Computed values

1. Bi2 Pd1 (space group Fm-3m, cubic): OFR2 volume 25.7 Å³ per atom; vs measured: Bi2 Pd1 (I4/mmm): volume = 24.46 Å³/atom (diffraction)
2. As1 Na3 S4 (space group Pmn2_1, orthorhombic): DFT (PBEsol) volume 26.9 Å³ per atom
3. RuCo4Al5 (space group P4/mmm): DFT (PBEsol) density of states within about 0.2 eV of the Fermi level 0.382 states/eV per atom, shear modulus (Hill average) 125.6 GPa, Young's modulus (Hill average) 311.0 GPa, elastic constant C11 327.4 GPa, elastic constant C12 132.8 GPa, elastic constant C13 128.3 GPa
4. C7 Ge5 Ti2 (space group R3m, rhombohedral), +2.4% biaxial strain parallel to (0001), zero out-of-plane strain: WC computed smallest direct gap 1.550 eV
5. Al5 C3 N1 (space group P6_3mc, hexagonal), uniaxial strain ∥ [11-20]: +1%, transverse dimensions constant: hybrid DFT (HSE06) computed band gap 1.65 eV; vs measured: unstrained Al5 C3 N1 (alloy, P63/mmc): band gap = 2.2 eV
6. As1 Ga5 Sb4 (space group Cm, monoclinic): PET-MAD-S 1.6+D3(BJ) (machine-learned potential) lowest optical phonon at the zone centre (negative if imaginary) 56.64 cm⁻¹
7. C2 Mo4 P1 Si1 (space group P-6m2, hexagonal): PET-OMAD-S (machine-learned potential) lowest optical phonon at the zone centre (negative if imaginary) 93.71 cm⁻¹
8. Hg1 S4 Zn3 (space group R3m, rhombohedral): DFT (r2SCAN) (remark: doubtful) mean electronic relative permittivity 6.176, long-wavelength refractive index (mean over directions) 2.485
9. O4 Te1 Zn1 (space group P2/c, monoclinic): PET-OMAD-S (machine-learned potential) volume 11.5 Å³ per atom
10. Nb1 O4 Y1 (space group Cmmm, orthorhombic): MACE-MPA-0 (machine-learned potential) shear modulus (Hill average) 68.54 GPa, Young's modulus (Hill average) 180.1 GPa, Poisson's ratio (Hill average) 0.313, longitudinal speed of sound in a polycrystal 7.143 km/s, transverse speed of sound in a polycrystal 3.724 km/s, elastic Debye temperature 517.6 K
11. B2 VRu (space group Pm-3m), -1% biaxial strain in the (111) plane: rSCAN density of states within about 0.2 eV of the Fermi level 1.528 states/eV per atom, mean Fermi velocity 3.185 10⁵ m/s, energy relative to the unstrained cell 3.579 meV/atom, mean in-plane stress, positive in tension -4.150 GPa
12. Al1 Rh2 W1 (space group P4/mmm, tetragonal): DFT (LDA) formation energy -0.64 eV per atom